WC predicts that Ca1 Ir4 Y1 (F-43m) ((001)-plane biaxial strain: +3%) has a mean atomic volume of 18.1 Å^3/atom.
MS1 predicts that high-pressure clinoenstatite (MgSiO3) ((001)-plane biaxial strain: -1.5%) has a mean atomic volume of 10.0 Å^3/atom. When unstrained MgSiO3 (Pbca) is measured, the volume is 10.42 Å³/atom (diffraction).
DFT (LDA) gives Be1 Mg1 P4 Si1 Sn1 (I-4) (remark: doubtful: it includes the strain energy of another functional's geometry) an enthalpy of formation of -0.28 eV per atom.
DFT-PBEsol gives Ag2 Cu1 Sn1 (P4/mmm) (fixed Pd2CuSn cell) an e-ph resistivity at 300 K (I ∥ ab) of 4.918 micro-ohm cm, a 300 K lattice-scattering resistivity along c of 5.045 micro-ohm cm, a λ of 0.268 and an electron mean free path at 300 K of 17.91 nm.
DFT-r2SCAN predicts that Al4 N1 Sb3 (I-42m) has a lowest optical phonon frequency at Γ (imaginary shown as negative) of 90.28 1/cm.
DFT-PBEsol predicts that ThCr2Si2-type LaNi2As2 ((001) in-plane biaxial strain of +1.5%, no out-of-plane cell relaxation) has an electronic density of states near the Fermi level (within about 0.2 eV) of 0.443 states/eV per atom, an E(ε) − E(0) of 6.412 meV atom⁻¹ and a mean in-plane normal stress in the tension-positive convention of 3.884 GPa.
DFT (LDA) gives HP1-SiS2 (remark: doubtful: it includes the strain energy of another functional's geometry) an enthalpy of formation of -0.73 eV per atom. Measurements on SiS2 (Ibam) find a formation enthalpy of -250.6 kJ/mol (298 K).
DFT-r2SCAN gives Al1 Cd1 Ti6 Zn4 (C2/m) (remark: doubtful) a transverse sound velocity v_t of the polycrystalline aggregate of 3.284 km s⁻¹ and an elastic Debye temperature θ_D of 430.8 K.
DFT-PBEsol gives BaSrGe (F-43m) a polycrystalline P-wave velocity of 3.112 km s⁻¹, a transverse sound velocity v_t of the polycrystalline aggregate of 1.659 km s⁻¹ and an elastic Debye temperature θ_D of 162.9 K.
DFT-HSE06 predicts that Hg2 Se3 Te1 Zn2 (Cm) (fixed Cd2Zn2Se3Te cell) has a calculated smallest direct gap of 0.756 eV.
r²SCAN+D3(BJ)-ATM predicts that La2LuAlO6 (P21/c) (remark: doubtful: it includes the strain energy of another functional's geometry) has an enthalpy of formation of -3.70 eV per atom.
DFT-PBEsol gives As2 Ba1 O11 Sb2 (R-3m) a harmonic average of the effective mass of holes over crystal directions of 2.138 mₑ, an arithmetic mean of the Voigt and Reuss shear moduli of 44.08 GPa, an E_Hill of 111.7 GPa, an elastic tensor component C11 of 179.5 GPa, an elastic tensor component C12 of 73.74 GPa and an elastic tensor component C13 of 38.31 GPa.
r²SCAN+D3(BJ)-ATM gives ZnCdAl2I8 (P1) a mean atomic volume of 39.5 Å^3/atom.
DFT-PBEsol gives In1 Mg1 Rh2 (P4/mmm) a resistivity ρ at 300 K of 4.3 micro-ohm cm.
PET-OMat-S (machine-learned potential) gives Zr4TiGa (P4/mmm) an enthalpy of formation of -0.13 eV per atom.
WC gives K2 Te1 (Fm-3m) (+1.5% strain applied along the [001] axis) a calculated smallest direct gap of 2.346 eV.
EAM (force field) predicts that AuAg2 (C2/m) (-2.25% biaxial strain in the (001) plane, other dimensions held) (remark: without LO-TO splitting) has an ω_max(Γ) of 188 1/cm.
SOGGA11 predicts that Au4 In1 Lu1 (Cmmm) has an enthalpy of formation of -0.52 eV per atom.
r²SCAN+D3(BJ)-ATM predicts that InB3Sb2As2 (Amm2) (-4.5% biaxial strain in the (001) plane) has an electronic density of states near the Fermi level (within about 0.2 eV) of 0.190 states/eV per atom, an E(ε) − E(0) of 41.83 meV atom⁻¹ and a mean in-plane normal stress in the tension-positive convention of -8.200 GPa.
DFT-HSE06 gives Al1 O4 W1 (C2/m) (sheared by +1.5% between the [100] and [010] axes) an avg. NN distance r_NN of 1.895 Å, a shortest bond length from Al to its first coordination sphere of 1.886 Å and a d_max from Al to its first coordination shell of 1.919 Å.
SevenNet-l3i5 (machine-learned potential) gives C3 Ta1 Ti1 W1 (Imm2) (remark: without LO-TO splitting) an ω_max(Γ) of 654 1/cm.
HSE03 predicts that F6 Fr1 Ru1 (R-3m) has a mean atomic volume of 20.5 Å^3/atom.
DFT (LDA) predicts that Ga1 Na1 O4 Si1 (I-4) has an enthalpy of formation of -2.57 eV per atom.
DFT-PBEsol predicts that Cu1 Ge1 Ti2 (P4/mmm) ((001) in-plane biaxial strain of +1%, no out-of-plane cell relaxation) (remark: without LO-TO splitting) has an ω_max(Γ) of 317 1/cm.